DFT results

* Ti2SiSn (Pmmm): PBEsol formation energy per atom -0.37 eV per atom
* monoclinic indium monotelluride (C2/m): PET-OMat-S+D3(BJ) (machine-learned potential) formation energy per atom -0.30 eV per atom; vs lab value: InTe (I4/mcm): formation enthalpy = -71.2 kJ/mol (298.15 K, direct synthesis in a calorimetric bomb)
* rhombohedral lead hexafluorosilicate (R-3): SevenNet-0 (machine-learned potential) formation energy per atom -2.87 eV per atom
* trigonal B3InN2As2 (P3m1): AM05 (remark: doubtful: it includes the strain energy of another functional's geometry) formation energy per atom 0.17 eV per atom
* tetragonal CdSnO2 (P4/mmm): PBE (remark: doubtful: it includes the strain energy of another functional's geometry) formation energy per atom -0.87 eV per atom
* In5Ga3Se8 (P3m1): LDA (remark: doubtful: it includes the strain energy of another functional's geometry) formation energy per atom -0.48 eV per atom
* rhombohedral Al2B3N5 (R3m): LAK (remark: doubtful: it includes the strain energy of another functional's geometry) formation energy per atom -1.06 eV per atom
* Ca2BiTaO6 (P4/mmm): r2SCAN formation energy per atom -2.36 eV per atom
* hexagonal Ta5C3 (P63/mcm): PET-OMat-S (machine-learned potential) formation energy per atom 0.09 eV per atom
* trigonal Zn2Cd2HgSe5 (P3m1): PBE formation energy per atom -0.54 eV per atom
* monoclinic MnCoSb4 (P2/m): PET-OMat-S (machine-learned potential) formation energy per atom -0.08 eV per atom
* monoclinic WReSe4 (P21/m): optB88-vdW formation energy per atom -0.36 eV per atom
* Ti2VCN2 (Imm2): PBE formation energy per atom -1.42 eV per atom
* CdIn2S4 (Fd-3m): BLYP (remark: doubtful: it includes the strain energy of another functional's geometry) formation energy per atom -0.54 eV per atom
* orthorhombic In2GaSb3 (Imm2): MACE-MPA-0 (machine-learned potential) formation energy per atom -0.13 eV per atom
* rhombohedral Au2ClI (R-3m): LDA formation energy per atom -0.02 eV per atom
* cubic silicon disulfide (Pa-3): PBE+D3(BJ) formation energy per atom -0.35 eV per atom; vs lab value: SiS2 (Ibam): formation enthalpy = -250 kJ/mol (298 K, thermochemical tables)
* orthorhombic InAl3P2As2 (Pmm2): MS2 (remark: doubtful: it includes the strain energy of another functional's geometry) formation energy per atom -0.55 eV per atom
* rhombohedral TiTaN2 (R-3m): PET-OMAD-S (machine-learned potential) formation energy per atom -1.56 eV per atom
* rock-salt ZnTe (Fm-3m): PBEsol formation energy per atom -0.16 eV per atom; vs lab value: ZnTe (F-43m): formation enthalpy = -28.5 kcal/mol (298 K)
* rhombohedral NaGaSeTe (R3m): LDA formation energy per atom -0.10 eV per atom
* monoclinic In2Sc3Al3N8 (Cm): SevenNet-0 (machine-learned potential) formation energy per atom -1.09 eV per atom
* trigonal Al3NSb2 (P3m1): MACE-MPA-0 (machine-learned potential) (remark: doubtful: it relaxed to a cell whose proportions differ from the given one's by over 8%) formation energy per atom -0.11 eV per atom
* c-zirconium dioxide: PBE (remark: doubtful: it includes the strain energy of another functional's geometry) formation energy per atom -3.30 eV per atom; vs lab value: ZrO2 (monoclinic, P21/c): formation enthalpy = -1100.6 kJ/mol (298 K)